First-principles data

| formula | space group | system | theory | remark | highest zone-center phonon frequency [cm⁻¹] | expt. |
|---|---|---|---|---|---|---|
| HfGe₂ | P6₂22 | in the TaGe₂ lattice | r2SCAN meta-GGA | without LO-TO splitting | 262 | - |
| As₂O₂Se | I4/mmm | - | BEEF-vdW | without LO-TO splitting | 421 | - |
| NaLi₃TiS₄ | P4̄3m | - | PET-OMat-S (machine-learned potential) | without LO-TO splitting | 482 | - |
| Na₃TeF | Pm3̄m | -0.8% (001) biaxial strain | DFT-LDA | without LO-TO splitting | 277 | - |
| HfZrSe3Te | P3m1 | +2% biaxial strain in the (0001) plane, other dimensions held | rVV10 | without LO-TO splitting | 225 | - |
| InBiS₂ | R3m | - | DFT (PBEsol) | without LO-TO splitting | 228 | - |
| RbOsF6 | R-3m | - | r2SCAN meta-GGA | without LO-TO splitting | 679 | - |
| TaNiGa | F4̄3m | -2% (001) biaxial strain | optB88-vdW | without LO-TO splitting | 277 | - |
| AsTe | I4/mmm | - | HSEsol | without LO-TO splitting | 238 | - |
| PbMgSnSe₃ | Imm2 | - | AM05 | without LO-TO splitting | 217 | - |
| RbMgP | P4/nmm | - | PET-MAD-S 1.6 (machine-learned potential) | without LO-TO splitting | 332 | - |
| Cu₃Ni₃Sn₂ | Fmmm | - | PET-OMat-S (machine-learned potential) | without LO-TO splitting | 240 | - |
| MgSnPAs | I212121 | - | PET-MAD-S 1.6 (machine-learned potential) | without LO-TO splitting | 332 | - |
| Ta₂Ru | I4/mmm | - | DFT (PBEsol) | without LO-TO splitting | 204 | - |
| BaCaZnCd | F-43m | - | PET-OMat-S (machine-learned potential) | without LO-TO splitting | 128 | - |
| CaSb2S3O | Cm | - | DFT (PBEsol) | without LO-TO splitting | 513 | - |
| In3Al3As2Sb4 | P3m1 | on the lattice of In3Al3P2Sb4 | DFT (PBEsol) | without LO-TO splitting | 356 | - |
| Ta₂CuPdAl₂ | C2/m | - | r2SCAN meta-GGA | without LO-TO splitting | 497 | - |
| HgNi | Pm3̄m | -1.5% (001) biaxial strain | DFT (PBEsol) | without LO-TO splitting | 193 | - |
| HfB | Cmcm | - | r2SCAN meta-GGA | without LO-TO splitting | 614 | - |
| AuPS₂ | Pm | -1% (100) biaxial strain | PET-MAD-S 1.6+D3(BJ) (machine-learned potential) | without LO-TO splitting | 562 | - |
| Zr2VAl3 | R-3m | - | r2SCAN meta-GGA | without LO-TO splitting | 461 | - |
| Nb₂O₅ | Pmmn | - | r2SCAN+D3(BJ) | without LO-TO splitting | 985 | Nb2O5 (H, P2/m): highest zone-centre phonon = 995 cm⁻¹ (298 K) |
| Ba₂H₃Br | P3̄m1 | - | r2SCAN meta-GGA | without LO-TO splitting | 901 | - |
| 4H-ZnS | - | [0001] axis strained uniaxially by +1.6% | DFT (PBEsol) | without LO-TO splitting | 333 | unstrained ZnS (F-43m): highest zone-centre phonon = 277.5 cm⁻¹ (16 K, Raman scattering) |
| monoclinic Cu₂SiS₃ | - | [001] axis strained uniaxially by +3.6% | r2SCAN meta-GGA | without LO-TO splitting | 548 | - |
| SnGe2SiO8 | C2/m | - | DFT-LDA | without LO-TO splitting | 848 | - |
| WRuN2 | P3m1 | - | PET-MAD-S 1.6 (machine-learned potential) | doubtful: it relaxed to a cell whose proportions differ from the given one's by over 8%; without LO-TO splitting | 729 | - |
| Mg2EuAs2 | P-3m1 | -1.5% biaxial strain in the (0001) plane | r2SCAN meta-GGA | without LO-TO splitting | 287 | - |
| double perovskite Sr₂AlTaO₆ | Fm3̄m | +2% (110) biaxial strain | r2SCAN meta-GGA | without LO-TO splitting | 837 | - |
| Hf₃C₂ | P3̄m1 | in the Sc₃C₂ lattice | DFT (PBEsol) | without LO-TO splitting | 555 | - |
| HfScAu₈Zn₂ | P1̄ | - | DFT (PBEsol) | without LO-TO splitting | 235 | - |